First-principles data

| Crystal | Space group | Case | Functional | Remark | Calculated E_gap [eV] | measured |
|---|---|---|---|---|---|---|
| ZrS2 | Pca2_1 | - | HSE06@PBE | - | 1.89 | ZrS2 (phase not stated): band gap = 1.68 eV (indirect) |
| In2AlBZrO6 | R3m | - | HSE06@PBE | - | 3.25 | - |
| 1T-SnSSe | - | (0001)-plane biaxial strain: +2.4%, cell clamped out of plane | HSE06@PBE | - | 1.39 | SnSSe (alloy, P-3m1): band gap = 1.59 eV (nanostructure, diffuse reflectance) |
| ordered Ga1.5Al0.5O3 | Cm | +1% (100) biaxial strain | GGA-PBE | - | 2.35 | Ga1.5Al0.5O3 (alloy, monoclinic beta, C2/m): band gap = 5.15 eV (film, XPS energy loss onset) |
| InGa2AlAs4 | R3m | - | LAK | - | 0.85 | - |
| BeHg2Zn | P21 | -0.5% uniaxial strain along [001] | PBE+D3 | - | 0.00 | - |
| Sn3S5Se | - | sheet | HSE | - | 1.93 | - |
| In2B2SbP3 | Fmm2 | - | r²SCAN | - | 0.00 | - |
| ordered AlP0.8Sb0.2 | I-4 | - | GGA-PBE | - | 1.39 | - |
| HfO2 | P4_2/nmc | (001)-plane biaxial strain: +4.5%, cell clamped out of plane | HSE06@PBE | - | 5.81 | unstrained HfO2 (monoclinic, P21/c): band gap = 5.8 eV |
| KNbO3 | Pm-3m | - | vdW-DF-C09 | - | 1.41 | - |
| Pd3Ni3Zn2N2 | P4mm | - | GGA-PBE | - | 0.00 | - |
| rock-salt SnS | Fm-3m | at 2 GPa | GGA-PBEsol | - | 0.00 | SnS (Pnma) at ambient pressure: band gap = 1.07 eV |
| KNaGeF6 | F-43m | - | SCAN | - | 7.01 | - |
| Pt2AuAg | P2/m | +0.75% biaxial strain in the (001) plane | GGA-PBE | - | 0.00 | - |
| Al2O3 | R-3 | +2% strain applied along the [0001] axis | GW (G0W0@PBE) | - | 8.47 | unstrained Al2O3 (phase not stated): band gap = 8.7 eV |
| K2BiCPO7 | P2_1/m | ε = +4.5% along [100], all other strain components zero | HSE06@PBE | - | 5.37 | - |
| TaSTe | R3m | in the unit cell of MoSTe | GGA-PBEsol | - | 0.00 | - |
| Mo4GaTe8 | F-43m | +2% (001) biaxial strain | GGA-PBE | - | 0.00 | - |
| B1 ScN | - | +3% strain applied along the [001] axis | HSE | doubtful: the step to a band edge, which was taken from another method's bands, may not hold here | 0.94 | unstrained ScN (Fm-3m): band gap = 0.9 eV |
| EuTl2 | P6_3/mmc | - | GGA-PBE | - | 0.00 | - |
| ZrPtGe | F-43m | - | DFT-LDA | - | 1.29 | - |
| MoSeTe | - | sheet, +1.5% uniaxial strain in its plane, at right angles to a shortest lattice vector, other dimensions held | HSE06@PBE | - | 1.64 | - |
| LiOH | P4/nmm | -2% (001) biaxial strain | r²SCAN+D4 | - | 5.03 | - |
| SnO2 | P6_222 | - | HSE06@PBE | - | 3.47 | SnO2 (tetragonal): band gap = 3.6 eV (bulk value) |
| TiMnS4 | P2_1/c | - | HSE | - | 0.00 | - |
| NaBiSSe | I4_1md | - | HSE06@PBE | doubtful: the k-points may have missed a band edge, or a crossing of bands | 1.11 | - |
| MoSe2 | - | sheet | GGA-PBE | - | 1.45 | - |
| ordered Co2Sb0.75As0.25 | P4mm | ferromagnetic | optB86b-vdW | - | 0.00 | - |
| NaLiTa2O6 | Cmmm | - | GGA-PBE | - | 2.33 | - |
| ScGe2SbTe5 | P3m1 | -1% (0001) biaxial strain | HSE | - | 0.66 | - |
| Na2CdGeO4 | Pmm2 | - | revPBE | - | 0.00 | - |